With DD-r2SCANH, we obtain for Al2PAs (P3m1) (+1.5% uniaxial strain along [0001]) a calculated smallest direct gap of 3.109 eV. With hybrid DFT (HSE06), we obtain for tetragonal YMn2Ga2C (P4/mmm, no. 123) (-3% uniaxial strain along [100], other dimensions held) a lowest optical phonon at the zone centre (negative if imaginary) of 142.6 cm⁻¹. Calculations on tetragonal LaCoZnGa2 (I-4m2, no. 119) with DFT (r2SCAN) yield a volume of 18.9 Å³/atom. With DFT-PBEsol, we obtain for tetragonal ordered Ba0.75Ca0.25Se (P4/mmm, no. 123) a volume of 33.0 Å³/atom. With DFT (r2SCAN), we obtain for HfZrZnAg (P4mm) (on the lattice of HfZrAuAg) a mean distance to the nearest neighbour of 2.885 Å and a mean distance from the Zn site to its 14 nearest neighbours of 3.093 Å. Calculations on tetragonal LiAlSe2 (P-4m2, no. 115) with DFT (r2SCAN) yield a calculated band gap of 2.85 eV. Experimentally, LiAlSe2 (Pna21) has a band gap of 3.6 eV (powder, optical band gap). Calculations on monoclinic ordered Ga0.25Al0.75As0.5P0.25Sb0.25 (Pm, no. 6) with M06-SX yield a calculated band gap of 1.04 eV. Calculations on Au2In2PbSb (R3m) with SevenNet-l3i5 (machine-learned potential) yield an elastic constant C44 of 6.00 GPa, a Poisson's ratio (Hill average) of 0.435, a longitudinal speed of sound in a polycrystal of 2.349 km/s, a transverse speed of sound in a polycrystal of 0.797 km/s and an elastic Debye temperature of 90.03 K. Calculations on wurtz-stannite MgCu2SiSe4 (+2.25% shear strain between [010] and [100]) with DFT-PBEsol (remark: without LO-TO splitting) yield a highest zone-center phonon frequency of 410 cm-1. Calculations on monoclinic MgCd2ZnSO3 (Pm, no. 6) (+0.8% uniaxial strain along [010]) with hybrid DFT (HSE06) yield a longest distance from Mg to its first shell of neighbours of 2.084 Å and a mean transverse strain of -0.273 %. With DFT (r2SCAN), we obtain for B1 NaBr (-2% uniaxial strain along [110]) a calculated smallest direct gap of 5.002 eV. Measurements on unstrained NaBr (NaCl structure, Fm-3m) find a band gap of 7.5 eV (approximate value). Calculations on Pt3Cu (I4/mmm) with MACE-MPA-0 (machine-learned potential) (remark: without LO-TO splitting) yield a highest zone-center phonon frequency of 179 cm-1. Calculations on 2H-WS2 with r2SCAN+rVV10 yield a density of 7.575 g/cm³, a mean distance to the nearest neighbour of 2.407 Å, a lattice constant a of 3.170 Å, a lattice constant c of 12.49 Å and a mean distance from the S site to its 3 nearest neighbours of 2.407 Å. As measured, it has a density of 7.55 g/cm³ (hexagonal, x-ray) and a = 3.154 Å (2H). Calculations on monoclinic ordered CaZr0.5Ti0.5O3 (C2/m, no. 12) (on the lattice of Sr2ZrTiO6) with DFT (r2SCAN) (remark: without LO-TO splitting) yield a highest zone-center phonon frequency of 749 cm-1. Calculations on cubic NbCo4Al (F-43m, no. 216) with vdW-DF yield a density of states within about 0.2 eV of the Fermi level of 1.294 states/eV per atom. Calculations on monoclinic NaFeTiS4 (Cm, no. 8) (at 2.5 GPa) with DFT-PBEsol yield a lattice constant a of 13.62 Å, a lattice constant b of 3.271 Å, a lattice constant c of 5.541 Å, a density of 3.467 g/cm³, a mean distance to the nearest neighbour of 2.343 Å and a mean distance from the Fe site to its 6 nearest neighbours of 2.281 Å. With PET-MAD-S 1.6 (machine-learned potential), we obtain for Ac4N2TeSeI2 (Cm) a bulk modulus of 33 GPa. Calculations on B-type Sc2O3 (C2/m) with r2SCAN+rVV10 yield a calculated smallest direct gap of 4.310 eV. As measured, Sc2O3 (Ia-3) has an optical gap of 5.65 eV (polycrystal, Tauc analysis of the UV absorption edge). Calculations on trigonal CaPtWO6 (P312, no. 149) (on the lattice of SrPtWO6) with DFT (r2SCAN) yield a lowest optical phonon at the zone centre (negative if imaginary) of 99.36 cm⁻¹. With vdW-DF-cx, we obtain for hexagonal NiRh5 (P-6m2, no. 187) a calculated band gap of 0.00 eV. With hybrid DFT (HSE06), we obtain for CsAgPo (P4/nmm) (remark: doubtful) a hole mass (harmonic mean over directions) of 0.462 m_e. With hybrid DFT (HSE06), we obtain for SrTaNO2 (I4cm) a calculated band gap of 2.83 eV. Experiment gives SrTaNO2 (alloy, I4/mcm) a band gap of 2.16 eV (diffuse reflectance). Calculations on tetragonal CaAg2Se2 (I4/mmm, no. 139) with PET-OMat-S (machine-learned potential) yield a lowest optical phonon at the zone centre (negative if imaginary) of 37.04 cm⁻¹. With hybrid DFT (HSE06), we obtain for trigonal ordered In0.25Ga0.75P0.75Sb0.25 (P3m1, no. 156) (-1.6% biaxial strain in the (11-20) plane) a calculated band gap of 0.25 eV. Calculations on monoclinic GeSn2Se6 (C2/m, no. 12) with r2SCAN+D3(BJ) yield a formation energy of -0.34 eV/atom. Calculations on triclinic AuInTe2 (P1, no. 1) with hybrid DFT (HSE06) (remark: without LO-TO splitting) yield a highest zone-center phonon frequency of 193 cm-1. With DFT (r2SCAN), we obtain for triclinic ordered Ga0.25Al0.125In0.625N (P1, no. 1) a density of 6.457 g/cm³, a mean distance to the nearest neighbour of 1.993 Å, a lattice constant a of 5.486 Å, a lattice constant b of 5.869 Å, a lattice constant c of 6.809 Å and a mean distance from Al to its 4 nearest neighbours of 1.915 Å. With HSE06+D3(BJ), we obtain for rhombohedral MgAcGeBr (R-3m, no. 166) (at 1 GPa) (remark: without LO-TO splitting) a highest zone-center phonon frequency of 295 cm-1. Calculations on trigonal CaSn2S3 (P-3m1, no. 164) with r2SCAN+SOC yield a volume of 24.4 Å³/atom. Calculations on monoclinic Pb2ZnO2Cl2 (C2/m, no. 12) with r2SCAN+rVV10 yield a mean distance from the Cl site to its 2 nearest neighbours of 2.685 Å. With HISS, we obtain for Zr2PdCu3Al2 (P3m1) a density of states within about 0.2 eV of the Fermi level of 0.245 states/eV per atom. With DFT (r2SCAN), we obtain for trigonal Sc2O2Se (P-3m1, no. 164) a volume of 14.4 Å³/atom.